Na2CuP2O7 (P21/c): calculated and measured properties

Volume
- calculated, r2SCAN+U: 12.54 Å³/atom
- calculated, DFT-r2SCAN: 12.54 Å³/atom
- lab: 12.65 Å³/atom (diffraction)